{"formula": "HfSrO3", "sg": "Imma", "xc": "WC", "electron effective mass [m₀]": 0.55}
{"formula": "TiSiN2O", "sg": "Cc", "xc": "MACE-MPA-0+D3(BJ) (machine-learned potential)", "remark": "doubtful: it relaxed to a cell whose proportions differ from the given one's by over 8%", "atomic volume [Å³ per atom]": 13.4}
{"formula": "ordered W0.5Mo0.5S2", "sg": "Pm", "xc": "PBE+D3(BJ)", "reciprocal of the direction-averaged inverse hole effective mass [m₀]": 0.668}
{"formula": "zinc-blende InSb", "sg": "F-43m", "case": "under uniaxial strain of -0.5% in the [111] direction", "experiment": "unstrained InSb (ZnS type, F-43m): band gap 0.17 eV (298 K)", "xc": "r2SCAN", "remark": "doubtful: the gap is so narrow that the bands may be crossed or inverted", "calculated energy gap [eV]": 0.02}
{"formula": "WReO6", "sg": "P4/mmm", "case": "started as P4/mmm", "xc": "PBE", "remark": "doubtful: it includes the strain energy of another functional's geometry", "ΔH_f [eV/atom]": -1.89}
{"formula": "Al2EuSi2", "sg": "P-3m1", "case": "constrained to the CaAl2Si2 lattice", "xc": "r2SCAN+rVV10", "largest local spin magnetic moment μ_spin [μB]": 6.455}
{"formula": "GeSc2Te4", "case": "sheet", "xc": "WC", "electron effective mass [m₀]": 1.20}
{"formula": "In3Ag5O4", "sg": "C2/m", "xc": "PBE", "mass density [g/cm^3]": 6.428, "average nearest-neighbor distance ⟨d_NN⟩ [Å]": 2.155, "lattice parameter along the a axis [Å]": 11.46, "lattice parameter b [Å]": 6.397, "lattice constant c [Å]": 8.066, "∠(a, c) of the conventional cell [°]": 124.1}
{"formula": "Cr3Ag2SbO8", "sg": "R-3m", "xc": "r2SCAN", "net spin moment [μB/atom]": 0.00}
{"formula": "Zn5FeO6", "sg": "Cm", "xc": "PBE", "remark": "doubtful", "DOS near E_F (about ±0.4 eV) [states/eV per atom]": 0.245, "spin polarisation of the electronic states near the Fermi level [%]": -87.06}
{"formula": "ordered Ga0.5Al0.5N", "sg": "P3m1", "case": "under uniaxial strain of -0.5% in the [1-100] direction", "xc": "MACE-MPA-0 (machine-learned potential)", "E_strained − E_unstrained [meV per atom]": 0.239, "uniaxial stress σ (positive in tension) [GPa]": -1.375}
{"formula": "CrSb", "sg": "F-43m", "case": "at 10 GPa", "experiment": "CrSb (P63/mmc): ordered moment 3.2 μB (for Cr, give or take 0.4, at 25 K, by polarised neutron diffraction, on a single crystal)", "xc": "r2SCAN", "DOS near E_F (about ±0.2 eV) [states/eV per atom]": 0.364, "mean Fermi velocity ⟨v_F⟩ [10⁵ m/s]": 6.300, "spin polarisation of the electronic states near the Fermi level [%]": 100, "largest local spin magnetic moment μ_spin [μB]": 3.082}
{"formula": "Cu3FeZr2", "sg": "R-3m", "xc": "PET-OMat-S (machine-learned potential)", "atomic volume [Å³ per atom]": 14.8}
{"formula": "Al2CoLa", "sg": "Cmmm", "case": "(001) in-plane biaxial strain of +2%", "xc": "PBE", "DOS near E_F (about ±0.2 eV) [states/eV per atom]": 0.934, "E_strained − E_unstrained [meV per atom]": 4.365, "average in-plane stress (σ_xx + σ_yy)/2 (tensile > 0) [GPa]": 1.282}
{"formula": "B2 AuZn", "sg": "Pm-3m", "case": "at 15 GPa", "xc": "PBE", "DOS near E_F (about ±0.2 eV) [states/eV per atom]": 0.231, "mean Fermi velocity ⟨v_F⟩ [10⁵ m/s]": 14.69, "direction-averaged ω_p [eV]": 9.644, "ρ_0λ averaged over transport directions [10⁻¹⁶ Ω m²]": 8.009}
{"formula": "AlInScN3", "sg": "P3m1", "xc": "GW (G₀W₀@PBE)", "calculated minimum vertical band gap [eV]": 3.156}
{"formula": "Zr2PbBaO6", "sg": "Pmm2", "case": "(001) in-plane biaxial strain of +3%", "xc": "r2SCAN", "remark": "doubtful", "reciprocal of the direction-averaged inverse hole effective mass [m₀]": 1.688, "E_strained − E_unstrained [meV per atom]": 21.91}
{"formula": "Ti2AgLaO6", "sg": "P4/mmm", "xc": "PBEsol+U", "remark": "doubtful", "electron effective mass [m₀]": 0.69}
{"formula": "MoC", "sg": "P63/mmc", "xc": "LDA", "DOS near E_F (about ±0.2 eV) [states/eV per atom]": 0.392}
{"formula": "Zn2SSe", "sg": "P-4m2", "case": "+2.4% biaxial strain in the (110) plane", "xc": "revPBE+D3", "E_strained − E_unstrained [meV per atom]": 4.740, "average in-plane stress (σ_xx + σ_yy)/2 (tensile > 0) [GPa]": 1.435}
{"formula": "CaSeS", "sg": "Cc", "xc": "MACE-MPA-0 (machine-learned potential)", "atomic volume [Å³ per atom]": 24.8}
{"formula": "MnCrSeTe", "sg": "P3m1", "xc": "PBEsol", "remark": "doubtful: the run may have ended in a false, metastable or unconverged electronic or spin state", "DOS near E_F (about ±0.2 eV) [states/eV per atom]": 1.133, "mean Fermi velocity ⟨v_F⟩ [10⁵ m/s]": 1.935}
{"formula": "ordered Ba0.5Sr0.5F2", "sg": "P4/mmm", "case": "(100) in-plane biaxial strain of +2%", "xc": "PET-MAD-S 1.6 (machine-learned potential)", "atomic volume [Å³ per atom]": 18.4}
{"formula": "Mo5Ti3N8", "sg": "Pmm2", "xc": "r2SCAN", "ΔH_f [eV/atom]": -1.04}